Relaxed structures from a DFT study of interstitial Mo in Te (P3121)

They can include metastable forms and reference structures, such as a clean host or a free molecule. Learned potentials proposed many of the starting structures, and made any amorphous part.

A periodic cell (MoTe54, charge -3, net moment 3 μB), relaxed in HSE06:
55
Lattice="-13.4167 0 0 -6.7084 -11.6192 0 -6.7084 3.8731 11.8911" pbc="T T T"
Te -5.014 -0.883 -0.001
Te -0.575 -0.92 0.004
Te -14.357 -9.305 0.134
Te -9.455 -8.658 0.076
Te -5.078 -8.688 0.065
Te -9.979 -3.833 1.688
Te -14.586 -3.936 1.948
Te -5.464 -3.787 1.923
Te -7.676 0.166 1.942
Te -12.27 -7.696 2.011
Te -7.713 -7.555 2.014
Te -3.279 0.149 2.006
Te -12.19 0.171 1.963
Te -16.719 -7.68 2.064
Te -11.892 -2.969 3.564
Te -7.064 -2.427 3.76
Te -16.21 -2.796 3.938
Te -9.527 0.885 3.921
Te -13.937 1.143 3.94
Te -14.04 -6.826 3.974
Te -18.477 -6.575 3.973
Te -9.466 -6.493 3.961
Te -4.915 1.19 3.981
Mo -9.415 -3.651 4.401
Te -9.527 -1.256 5.844
Te -11.51 -4.672 5.943
Te -13.993 -0.934 5.943
Te -23.127 -9.084 6.028
Te -14.012 -8.86 6.011
Te -18.479 -8.659 5.969
Te -7.602 -5.182 5.954
Te -16.259 -4.814 5.973
Te -18.573 -1.185 6.072
Te -12.216 -7.728 7.938
Te -19.177 -3.866 7.925
Te -14.486 -3.731 7.943
Te -12.191 0.068 7.887
Te -21.374 -7.941 7.965
Te -16.762 -7.6 7.958
Te -16.854 -0.136 8.014
Te -7.545 0.118 8.136
Te -9.847 -3.702 8.18
Te -13.95 1.127 9.816
Te -23.061 -6.939 9.918
Te -13.935 -6.681 9.875
Te -18.48 -6.548 9.896
Te -20.85 -2.974 9.935
Te -16.233 -2.772 9.903
Te -18.721 0.819 9.888
Te -9.468 1.047 9.913
Te -11.757 -2.763 9.959
Te -16.548 2.373 11.688
Te -18.904 -1.65 11.848
Te -9.633 -1.053 11.868
Te -13.921 -0.94 11.871

A periodic cell (MoTe54, charge -3, atomic moments summing to 0.8 μB), relaxed in r2SCAN+rVV10:
55
Lattice="-13.4167 0 0 -6.7084 -11.6192 0 -6.7084 3.8731 11.8911" pbc="T T T"
Te -9.491 -8.731 0.037
Te -5.059 -8.705 0.032
Te -0.629 -0.998 0.009
Te -5.065 -0.917 0
Te -14.342 -9.211 0.09
Te -9.764 -4.029 1.739
Te -12.358 -7.752 1.944
Te -7.637 -7.657 1.934
Te -5.3 -3.778 1.932
Te -7.691 0.115 1.928
Te -16.653 -7.663 2.049
Te -14.376 -3.872 1.995
Te -12.148 0.044 2.032
Te -3.221 0.136 2.036
Te -7.149 -2.44 3.724
Te -9.551 -6.6 3.812
Te -14.111 -6.832 3.944
Te -18.486 -6.55 3.943
Te -16.185 -2.757 3.925
Te -12.008 -2.831 3.947
Te -9.552 0.905 3.895
Te -13.944 1.16 3.966
Te -4.946 1.191 3.978
Mo -9.395 -3.727 4.337
Te -11.655 -4.836 5.823
Te -9.627 -1.364 5.838
Te -7.575 -5.189 5.875
Te -14.081 -8.936 6.046
Te -18.507 -8.685 5.976
Te -16.247 -4.841 5.965
Te -18.564 -1.086 6.027
Te -14.123 -0.883 6.044
Te -23.089 -8.983 6.053
Te -19.274 -3.807 7.804
Te -12.094 0.083 7.919
Te -21.333 -7.883 8.021
Te -12.209 -7.706 7.966
Te -16.73 -7.582 7.97
Te -14.458 -3.735 7.968
Te -16.722 -0.064 8.004
Te -9.869 -3.666 8.119
Te -7.575 0.17 8.088
Te -13.984 -6.665 9.895
Te -18.518 -6.53 9.896
Te -20.982 -2.829 9.899
Te -16.299 -2.745 9.905
Te -11.782 -2.705 9.95
Te -18.64 0.907 9.935
Te -13.947 1.126 9.85
Te -9.542 1.092 9.875
Te -23.097 -6.89 9.953
Te -18.881 -1.515 11.846
Te -16.492 2.247 11.807
Te -22.954 -1.088 11.89
Te -13.805 -1.004 11.878

A periodic cell (MoTe54, charge +1, net moment 1 μB), relaxed in HSE06:
55
Lattice="-13.4167 0 0 -6.7084 -11.6192 0 -6.7084 3.8731 11.8911" pbc="T T T"
Te -11.71 -4.866 0.023
Te -14.047 -1.042 0.043
Te -18.491 -8.776 0.078
Te -9.486 -8.832 0.05
Te -7.359 -4.926 0.058
Te -9.471 -0.956 0.06
Te -5.107 -1.024 0.105
Te -16.415 -7.7 1.825
Te -12.055 -7.808 1.884
Te -7.748 -7.751 2.042
Te -14.518 -3.945 1.984
Te -5.601 -3.875 2.036
Te -10.002 -3.818 2.011
Te -12.338 -0.006 2.007
Te -7.697 0.094 1.969
Te -3.29 -0.077 2.053
Te -9.635 1.113 3.829
Te -13.746 -6.718 3.901
Te -11.749 -2.802 3.949
Te -9.507 -6.737 3.966
Te -16.23 -3.068 3.976
Te -7.309 -2.795 3.968
Te -13.991 0.981 4.02
Te -4.986 0.965 3.982
Te -18.566 -6.684 4.062
Mo -16.158 -7.852 4.494
Te -13.877 -8.773 5.903
Te -22.951 -8.763 5.999
Te -16.399 -5.184 5.961
Te -11.712 -4.785 6
Te -7.451 -4.804 5.997
Te -18.483 -1.055 6.004
Te -14.039 -1.111 6.005
Te -9.526 -0.861 5.988
Te -18.336 -8.658 6.086
Te -14.512 -3.98 7.936
Te -19.038 -3.861 7.925
Te -21.281 -7.671 7.977
Te -12.301 -7.628 8.03
Te -10.023 -3.77 7.981
Te -12.34 -0.071 7.982
Te -16.742 -0.002 7.97
Te -7.825 0.117 7.971
Te -16.703 -7.649 8.15
Te -22.978 -6.674 9.935
Te -16.209 -2.954 9.881
Te -11.833 -2.872 9.942
Te -20.639 -2.797 9.899
Te -14.023 0.973 9.938
Te -18.434 1.054 9.927
Te -9.575 1.069 9.93
Te -18.477 -6.66 10.048
Te -14.014 -6.651 10.001
Te -20.527 -4.909 11.849
Te -9.565 -1.037 11.888

A periodic cell (MoTe54, charge -1, net moment 3 μB), relaxed in DD-RSH-CAM with forces of up to 0.11 eV/Å left:
55
Lattice="-13.4167 0 0 -6.7084 -11.6192 0 -6.7084 3.8731 11.8911" pbc="T T T"
Te -11.781 -4.932 0.028
Te -7.303 -4.906 0.038
Te -4.996 -1.112 0.035
Te -14.074 -8.901 0.11
Te -16.324 -5.087 0.107
Mo -16.584 -10.047 1.575
Te -7.688 -7.769 1.956
Te -14.476 -3.872 2.015
Te -10.01 -3.826 1.981
Te -5.58 -3.839 2.042
Te -3.197 -0.028 1.989
Te -12.197 0.06 2.047
Te -12.138 -7.746 2.057
Te -7.728 0.052 2.096
Te -16.589 -7.457 2.404
Te -9.46 -6.706 3.903
Te -16.224 -2.855 3.971
Te -11.709 -2.817 3.962
Te -7.329 -2.782 3.988
Te -4.921 1.029 3.968
Te -13.974 1.09 3.99
Te -18.689 -6.623 4.076
Te -13.679 -6.625 4.073
Te -16.172 -10.195 4.258
Te -22.924 -8.77 5.918
Te -13.85 -8.765 6.022
Te -18.639 -8.703 6.032
Te -16.242 -4.896 5.989
Te -11.686 -4.94 5.962
Te -7.357 -4.886 6
Te -18.446 -1.024 5.994
Te -13.979 -0.966 5.966
Te -9.563 -1.04 6.023
Te -21.079 -7.713 7.87
Te -16.661 -7.747 7.981
Te -12.129 -7.744 8.027
Te -18.982 -3.86 8.011
Te -14.434 -3.872 7.951
Te -9.924 -3.801 7.968
Te -16.667 0.03 7.968
Te -12.17 0.027 7.982
Te -7.788 -0.033 7.985
Te -22.868 -6.499 9.734
Te -14.168 -6.977 9.845
Te -18.437 -6.789 9.934
Te -16.175 -2.855 9.896
Te -9.637 0.853 9.932
Te -18.509 0.993 9.886
Te -13.932 1.054 9.918
Te -11.707 -2.973 9.99
Te -20.696 -2.865 9.989
Te -7.491 2.555 11.736
Te -11.921 -5.222 11.799
Te -16.223 3.137 11.816
Te -16.218 -4.955 11.878

A periodic cell (MoTe54, charge -2), relaxed in DD-RSH-CAM:
55
Lattice="-13.4167 0 0 -6.7084 -11.6192 0 -6.7084 3.8731 11.8911" pbc="T T T"
Te -18.534 -9.165 0.023
Te -9.501 -8.81 0.006
Te -11.818 -4.9 0.024
Te -7.327 -4.872 0.032
Te -4.952 -1.134 0.028
Te -9.488 -0.635 0.039
Te -14.123 -9.082 0.147
Mo -16.34 -9.979 1.702
Te -3.019 -0.086 1.929
Te -12.228 -7.742 2.031
Te -7.708 -7.73 1.983
Te -14.52 -3.829 1.95
Te -10.033 -3.802 1.972
Te -5.598 -3.826 2.054
Te -11.928 0.147 2.094
Te -16.659 -7.45 2.182
Te -7.486 0.073 2.286
Te -9.501 -6.702 3.916
Te -16.235 -2.828 3.947
Te -11.753 -2.729 3.914
Te -13.91 1.095 3.94
Te -13.879 -6.649 3.969
Te -7.347 -2.773 4.011
Te -4.777 1.047 3.963
Te -18.599 -6.627 4.101
Te -9.315 1.319 4.256
Te -22.915 -8.802 5.895
Te -11.807 -4.897 5.931
Te -13.992 -0.944 5.941
Te -18.544 -8.745 5.987
Te -13.876 -8.73 6.027
Te -16.255 -4.864 5.978
Te -7.408 -4.925 6.008
Te -18.417 -0.984 6.005
Te -9.665 -1.197 6.055
Te -21.093 -7.753 7.873
Te -10.046 -3.852 7.935
Te -16.592 -7.729 7.964
Te -19.064 -3.881 8.008
Te -14.441 -3.836 7.958
Te -7.868 -0.071 7.958
Te -16.674 0.061 8.006
Te -12.201 0.056 7.99
Te -12.137 -7.745 8.054
Te -22.882 -6.567 9.72
Te -14.086 -6.957 9.949
Te -18.369 -6.825 9.919
Te -11.831 -3.025 9.942
Te -16.202 -2.836 9.895
Te -9.733 0.897 9.87
Te -18.574 1.034 9.92
Te -13.991 1.106 9.921
Te -20.791 -2.952 9.998
Te -7.454 2.513 11.834
Te -9.716 -1.143 11.85
